Calculations on trigonal BaAlSiH in No. 156 (+1% biaxial strain in the (10-10) plane) with PET-OMAD-S+D3(BJ) (machine-learned potential) (remark: without LO-TO splitting) yield a highest zone-center phonon of 1227 cm⁻¹.

With DFT (r2SCAN), we obtain for rhombohedral ordered AlP<sub>0.5</sub>As<sub>0.5</sub> in No. 160 an electron effective mass of 0.32 electron masses.

Calculations on monoclinic ordered Sc<sub>0.5</sub>Ga<sub>0.125</sub>Al<sub>0.375</sub>N in No. 6 (+2% uniaxial strain along [100]) with DFT (PBEsol) yield a lattice constant a of 6.188 Å, a lattice constant b of 3.051 Å, a lattice constant c of 9.100 Å, a density of 4.540 g/cm³, a mean distance to the nearest neighbour of 2.074 Å and a shortest distance from Al to its first shell of neighbours of 1.976 Å.

Calculations on tetragonal Ta<sub>2</sub>WMo<sub>2</sub> in No. 107 (-1.5% biaxial strain in the (001) plane) with WC yield a density of states within about 0.2 eV of the Fermi level of 0.489 states/eV per atom.

Calculations on hexagonal ordered Hg<sub>0.5</sub>Zn<sub>0.5</sub>Se in No. 186 with DFT (PBEsol) yield a bulk modulus of 56 GPa.

Calculations on a 2D form of InSe (+3% biaxial strain in its plane) with DFT (PBEsol) yield an energy relative to the unstrained cell of 8.855 meV/atom and a mean in-plane stress, positive in tension of 0.949 N/m.

With DFT (PBEsol), we obtain for trigonal In<sub>2</sub>AlSb<sub>3</sub> in No. 156 an elastic constant C44 of 20.41 GPa, a Poisson's ratio (Hill average) of 0.284, a Vickers hardness (empirical estimate) of 3.485 GPa, a longitudinal speed of sound in a polycrystal of 3.818 km/s, a transverse speed of sound in a polycrystal of 2.097 km/s and an elastic Debye temperature of 217.4 K.

Calculations on orthorhombic ordered BaZr<sub>0.5</sub>Ti<sub>0.5</sub>O<sub>3</sub> in No. 25 with DFT (PBEsol) (remark: doubtful: the result may have an error that comes from the set-up or the analysis) yield an electron effective mass of 0.93 electron masses.

With DFT (PBEsol), we obtain for a 2D form of PbO (+1% biaxial strain in its plane) an ionization energy of 4.62 eV.

Calculations on rhombohedral Mn<sub>2</sub>Ni<sub>4</sub>PbGa in No. 166 with vdW-DF-cx yield a density of states within about 0.2 eV of the Fermi level of 0.581 states/eV per atom, a spin polarisation near the Fermi level of -15.35 % and a largest spin moment on one atom of 3.488 μB.

Calculations on trigonal Te (-2.25% biaxial strain in the (0001) plane) with PET-OMat-S+D3(BJ) (machine-learned potential) yield a lowest optical phonon at the zone centre (negative if imaginary) of 76.96 cm⁻¹.

With DFT (PBEsol), we obtain for L12 TiCo<sub>3</sub> in No. 221 (at 8 GPa) a volume of 10.7 Å³ per atom. Experiment gives TiCo3 (Pm-3m) at ambient pressure a volume of 11.38 Å³/atom (diffraction).